{"formula": "Mg2AlNO2", "sg": "Cmc21", "xc": "PBEsol", "polycrystalline shear modulus in the Voigt-Reuss-Hill approximation [GPa]": 62.98, "Young's modulus E in the Hill approximation [GPa]": 163.9, "Hill-averaged Poisson ratio": 0.301, "longitudinal sound speed in the polycrystalline material [km/s]": 8.693, "S-wave velocity of the polycrystalline material [km/s]": 4.635}
{"formula": "Na2SnZrSe3S", "sg": "Pm", "xc": "PBEsol", "polycrystalline shear modulus in the Voigt-Reuss-Hill approximation [GPa]": 26.04, "Young's modulus E in the Hill approximation [GPa]": 64.28, "maximum phonon frequency at Γ (simulation cell) [cm^-1]": 251.1, "energy relative to the composition-weighted average of Na2SnZrSe4 and Na2SnZrS4 in their P2/m forms [meV atom⁻¹]": 2.063, "Hill-averaged Poisson ratio": 0.234, "longitudinal sound speed in the polycrystalline material [km/s]": 4.030}
{"formula": "Al2In2P3Sb", "sg": "Pmm2", "xc": "LDA", "polycrystalline shear modulus in the Voigt-Reuss-Hill approximation [GPa]": 35.11, "Young's modulus E in the Hill approximation [GPa]": 90.45, "maximum phonon frequency at Γ (simulation cell) [cm^-1]": 398.4, "energy relative to the composition-weighted average of In4P3Sb and Al4P3Sb in their Pmm2 forms [meV atom⁻¹]": 12.16, "Hill-averaged Poisson ratio": 0.288, "Vickers hardness H_V from an empirical formula [GPa]": 5.302}
{"formula": "Li5AgSb2O8", "sg": "P-4", "xc": "MACE-MPA-0 (machine-learned potential)", "polycrystalline shear modulus in the Voigt-Reuss-Hill approximation [GPa]": 17.16, "Young's modulus E in the Hill approximation [GPa]": 46.52, "maximum phonon frequency at Γ (simulation cell) [cm^-1]": 711.2, "Hill-averaged Poisson ratio": 0.356, "longitudinal sound speed in the polycrystalline material [km/s]": 4.229, "S-wave velocity of the polycrystalline material [km/s]": 2.001}
{"formula": "Nd2AuZnSi2", "sg": "P-6m2", "xc": "SevenNet-0 (machine-learned potential)", "polycrystalline shear modulus in the Voigt-Reuss-Hill approximation [GPa]": 23.11, "Young's modulus E in the Hill approximation [GPa]": 63.43, "elastic constant C11 [GPa]": 128.4, "elastic constant C12 [GPa]": 81.16, "elastic constant C13 [GPa]": 64.33, "elastic constant C33 [GPa]": 90.83}
{"formula": "ordered Cd0.2Zn0.8Te", "sg": "R3m", "xc": "PET-OMAD-S (machine-learned potential)", "polycrystalline shear modulus in the Voigt-Reuss-Hill approximation [GPa]": 20.75, "Young's modulus E in the Hill approximation [GPa]": 54.14, "elastic constant C11 [GPa]": 74.34, "elastic constant C12 [GPa]": 34.78, "elastic constant C13 [GPa]": 27.01, "elastic constant C33 [GPa]": 89.49}
{"formula": "CaMgAgEu", "sg": "F-43m", "xc": "PET-OMat-S (machine-learned potential)", "remark": "not the ground state", "polycrystalline shear modulus in the Voigt-Reuss-Hill approximation [GPa]": 13.67, "Young's modulus E in the Hill approximation [GPa]": 35.36, "elastic constant C11 [GPa]": 38.82, "elastic constant C12 [GPa]": 23.34, "elastic constant C44 [GPa]": 20.01, "Hill-averaged Poisson ratio": 0.293}
{"formula": "Ta3PtB4", "sg": "Pmmm", "xc": "PET-OMat-S (machine-learned potential)", "polycrystalline shear modulus in the Voigt-Reuss-Hill approximation [GPa]": 121.5, "Young's modulus E in the Hill approximation [GPa]": 316.4, "Hill-averaged Poisson ratio": 0.302, "longitudinal sound speed in the polycrystalline material [km/s]": 5.421, "S-wave velocity of the polycrystalline material [km/s]": 2.888, "elastic-constant Debye temperature T_D [K]": 430.2}
{"formula": "RbCO3", "sg": "R-3c", "xc": "PBEsol", "polycrystalline shear modulus in the Voigt-Reuss-Hill approximation [GPa]": 4.49, "Young's modulus E in the Hill approximation [GPa]": 12.24, "elastic constant C11 [GPa]": 25.97, "elastic constant C12 [GPa]": 11.81, "elastic constant C13 [GPa]": 12.52, "elastic constant C33 [GPa]": 14.48}
{"formula": "Fe2CoPt6Ni3", "sg": "C2/m", "xc": "SevenNet-0 (machine-learned potential)", "polycrystalline shear modulus in the Voigt-Reuss-Hill approximation [GPa]": 66.33, "Young's modulus E in the Hill approximation [GPa]": 179.7, "maximum phonon frequency at Γ (simulation cell) [cm^-1]": 200.4, "energy relative to the composition-weighted average of FePt2Ni and CoPt2Ni in their P4/mmm forms [meV atom⁻¹]": 11.46, "Hill-averaged Poisson ratio": 0.355, "longitudinal sound speed in the polycrystalline material [km/s]": 4.358}
{"formula": "Mg6Se2TeS3", "sg": "P1", "xc": "PBEsol", "polycrystalline shear modulus in the Voigt-Reuss-Hill approximation [GPa]": 15.71, "Young's modulus E in the Hill approximation [GPa]": 42.64, "Hill-averaged Poisson ratio": 0.357, "longitudinal sound speed in the polycrystalline material [km/s]": 4.946, "S-wave velocity of the polycrystalline material [km/s]": 2.334}
{"formula": "Ti4AuAg", "sg": "Cmmm", "xc": "EAM (force field)", "remark": "doubtful: it relaxed to a cell whose proportions differ from the given one's by over 8%", "polycrystalline shear modulus in the Voigt-Reuss-Hill approximation [GPa]": 29.22, "Young's modulus E in the Hill approximation [GPa]": 80.17, "Hill-averaged Poisson ratio": 0.372, "longitudinal sound speed in the polycrystalline material [km/s]": 4.322, "S-wave velocity of the polycrystalline material [km/s]": 1.952, "elastic-constant Debye temperature T_D [K]": 250.4}
{"formula": "In2GaP2Sb", "sg": "Cm", "xc": "PET-OMat-S (machine-learned potential)", "polycrystalline shear modulus in the Voigt-Reuss-Hill approximation [GPa]": 28.48, "Young's modulus E in the Hill approximation [GPa]": 72.38, "Hill-averaged Poisson ratio": 0.271, "Vickers hardness H_V from an empirical formula [GPa]": 4.301, "longitudinal sound speed in the polycrystalline material [km/s]": 4.305, "S-wave velocity of the polycrystalline material [km/s]": 2.414}
{"formula": "BaAsO3", "sg": "Fm-3m", "xc": "MACE-MPA-0 (machine-learned potential)", "polycrystalline shear modulus in the Voigt-Reuss-Hill approximation [GPa]": 63.07, "Young's modulus E in the Hill approximation [GPa]": 164.8, "Hill-averaged Poisson ratio": 0.306, "longitudinal sound speed in the polycrystalline material [km/s]": 5.990, "S-wave velocity of the polycrystalline material [km/s]": 3.166, "elastic-constant Debye temperature T_D [K]": 440.0}
{"formula": "ordered Ga0.25Al0.75Sb0.75As0.25", "sg": "R3m", "xc": "PBEsol", "polycrystalline shear modulus in the Voigt-Reuss-Hill approximation [GPa]": 31.24, "Young's modulus E in the Hill approximation [GPa]": 79.12, "elastic constant C11 [GPa]": 102.8, "elastic constant C12 [GPa]": 35.65, "elastic constant C13 [GPa]": 29.98}
{"formula": "TaNb2", "sg": "Cmmm", "xc": "PET-MAD-S 1.6 (machine-learned potential)", "polycrystalline shear modulus in the Voigt-Reuss-Hill approximation [GPa]": 21.89, "Young's modulus E in the Hill approximation [GPa]": 61.77, "Hill-averaged Poisson ratio": 0.411, "longitudinal sound speed in the polycrystalline material [km/s]": 3.608, "S-wave velocity of the polycrystalline material [km/s]": 1.402, "elastic-constant Debye temperature T_D [K]": 179.8}
{"formula": "Na2LiVS2Se2", "sg": "P2", "xc": "PET-MAD-S 1.6 (machine-learned potential)", "polycrystalline shear modulus in the Voigt-Reuss-Hill approximation [GPa]": 3.71, "Young's modulus E in the Hill approximation [GPa]": 9.81, "maximum phonon frequency at Γ (simulation cell) [cm^-1]": 501.8, "energy relative to the composition-weighted average of Li3VS2Se2 and Na3VS2Se2 in their Cmm2 forms [meV atom⁻¹]": -2.877, "Hill-averaged Poisson ratio": 0.320, "longitudinal sound speed in the polycrystalline material [km/s]": 2.700}
{"formula": "Ta2WB6", "sg": "R-3m", "xc": "PET-OMat-S (machine-learned potential)", "polycrystalline shear modulus in the Voigt-Reuss-Hill approximation [GPa]": 171.4, "Young's modulus E in the Hill approximation [GPa]": 430.1, "elastic constant C11 [GPa]": 564.8, "elastic constant C12 [GPa]": 137.7, "elastic constant C13 [GPa]": 215.1, "elastic constant C33 [GPa]": 381.0}
{"formula": "Ag2SnSe2Te", "sg": "Cmc21", "xc": "PBEsol", "polycrystalline shear modulus in the Voigt-Reuss-Hill approximation [GPa]": 12.64, "Young's modulus E in the Hill approximation [GPa]": 34.90, "Hill-averaged Poisson ratio": 0.381, "longitudinal sound speed in the polycrystalline material [km/s]": 3.312, "S-wave velocity of the polycrystalline material [km/s]": 1.454, "elastic-constant Debye temperature T_D [K]": 159.6}
{"formula": "Sc6Cr2InS3", "sg": "C2/m", "xc": "MACE-MPA-0 (machine-learned potential)", "remark": "not the ground state", "polycrystalline shear modulus in the Voigt-Reuss-Hill approximation [GPa]": 27.71, "Young's modulus E in the Hill approximation [GPa]": 72.27, "Hill-averaged Poisson ratio": 0.304, "longitudinal sound speed in the polycrystalline material [km/s]": 4.968, "S-wave velocity of the polycrystalline material [km/s]": 2.636, "elastic-constant Debye temperature T_D [K]": 321.6}
{"formula": "Cs2CaI3Cl", "sg": "Immm", "xc": "PBEsol", "polycrystalline shear modulus in the Voigt-Reuss-Hill approximation [GPa]": 5.79, "Young's modulus E in the Hill approximation [GPa]": 15.32, "maximum phonon frequency at Γ (simulation cell) [cm^-1]": 263.4, "energy relative to the composition-weighted average of Cs2CaI4 and Cs2CaCl4 in their I4/mmm forms [meV atom⁻¹]": -14.47, "Hill-averaged Poisson ratio": 0.324, "longitudinal sound speed in the polycrystalline material [km/s]": 2.400}
{"formula": "zinc-blende GaSb", "sg": "F-43m", "case": "at 3 GPa", "expt.": "GaSb (F-43m) at ambient pressure: shear modulus 34.2 GPa (isotropic average of measured elastic constants), Young's modulus 85 GPa (polycrystal, 298 K), C11 88.5 GPa (single crystal, 298 K, adiabatic); GaSb (cubic, F-43m) at ambient pressure: C12 40.4 GPa (298 K), C44 43.22 GPa", "xc": "PBEsol", "polycrystalline shear modulus in the Voigt-Reuss-Hill approximation [GPa]": 33.01, "Young's modulus E in the Hill approximation [GPa]": 84.98, "elastic constant C11 [GPa]": 96.60, "elastic constant C12 [GPa]": 51.63, "elastic constant C44 [GPa]": 42.69}
{"formula": "NaVOCl4", "sg": "C2", "xc": "r2SCAN+D3(BJ)", "polycrystalline shear modulus in the Voigt-Reuss-Hill approximation [GPa]": 10.93, "Young's modulus E in the Hill approximation [GPa]": 27.34, "Hill-averaged Poisson ratio": 0.251}
{"formula": "Pt7Al", "sg": "Fm-3m", "xc": "optB86b-vdW", "polycrystalline shear modulus in the Voigt-Reuss-Hill approximation [GPa]": 69.09, "Young's modulus E in the Hill approximation [GPa]": 190.0, "elastic constant C11 [GPa]": 325.1, "elastic constant C12 [GPa]": 216.7, "elastic constant C44 [GPa]": 81.26, "Hill-averaged Poisson ratio": 0.375}
{"formula": "HgZn5S4Se2", "sg": "P3m1", "xc": "Stillinger-Weber (force field)", "polycrystalline shear modulus in the Voigt-Reuss-Hill approximation [GPa]": 29.25, "Young's modulus E in the Hill approximation [GPa]": 78.35, "elastic constant C11 [GPa]": 120.0, "elastic constant C12 [GPa]": 60.69, "elastic constant C13 [GPa]": 59.67, "elastic constant C33 [GPa]": 133.1}
{"formula": "Mn2GeTe4", "sg": "I-42m", "xc": "PBEsol", "polycrystalline shear modulus in the Voigt-Reuss-Hill approximation [GPa]": 11.14, "Young's modulus E in the Hill approximation [GPa]": 29.07, "maximum site-projected spin moment [μ_B]": 3.901, "Hill-averaged Poisson ratio": 0.304, "longitudinal sound speed in the polycrystalline material [km/s]": 2.672}
{"formula": "TaMo8", "sg": "I4/mmm", "xc": "MACE-MPA-0 (machine-learned potential)", "polycrystalline shear modulus in the Voigt-Reuss-Hill approximation [GPa]": 110.1, "Young's modulus E in the Hill approximation [GPa]": 295.7, "elastic constant C11 [GPa]": 531.5, "elastic constant C12 [GPa]": 207.8, "elastic constant C13 [GPa]": 204.5, "elastic constant C33 [GPa]": 527.5}
{"formula": "TaNi2Si3", "sg": "P-4m2", "xc": "SevenNet-l3i5 (machine-learned potential)", "polycrystalline shear modulus in the Voigt-Reuss-Hill approximation [GPa]": 42.79, "Young's modulus E in the Hill approximation [GPa]": 119.2, "elastic constant C11 [GPa]": 247.8, "elastic constant C12 [GPa]": 166.8, "elastic constant C13 [GPa]": 150.0, "elastic constant C33 [GPa]": 233.4}
{"formula": "MnSnF6", "sg": "Fm-3m", "xc": "PBEsol", "remark": "not the ground state", "polycrystalline shear modulus in the Voigt-Reuss-Hill approximation [GPa]": 28.34, "Young's modulus E in the Hill approximation [GPa]": 75.87, "elastic constant C11 [GPa]": 173.5, "elastic constant C12 [GPa]": 30.77, "elastic constant C44 [GPa]": 13.53, "maximum site-projected spin moment [μ_B]": 4.304}
{"formula": "KLaHf2O6", "sg": "P4/mmm", "xc": "PBEsol", "polycrystalline shear modulus in the Voigt-Reuss-Hill approximation [GPa]": 95.78, "Young's modulus E in the Hill approximation [GPa]": 243.2, "elastic constant C11 [GPa]": 339.6, "elastic constant C12 [GPa]": 69.94, "elastic constant C13 [GPa]": 99.50}
{"formula": "Ag2SiTeO6", "sg": "R3", "xc": "SevenNet-0 (machine-learned potential)", "polycrystalline shear modulus in the Voigt-Reuss-Hill approximation [GPa]": 20.57, "Young's modulus E in the Hill approximation [GPa]": 57.56, "elastic constant C11 [GPa]": 194.6, "elastic constant C12 [GPa]": 97.27, "elastic constant C13 [GPa]": 50.27, "elastic constant C33 [GPa]": 119.0}
{"formula": "LiTiNO", "sg": "Pmmn", "xc": "SevenNet-l3i5 (machine-learned potential)", "polycrystalline shear modulus in the Voigt-Reuss-Hill approximation [GPa]": 81.93, "Young's modulus E in the Hill approximation [GPa]": 204.5, "Hill-averaged Poisson ratio": 0.248, "longitudinal sound speed in the polycrystalline material [km/s]": 8.046, "S-wave velocity of the polycrystalline material [km/s]": 4.656, "elastic-constant Debye temperature T_D [K]": 731.2}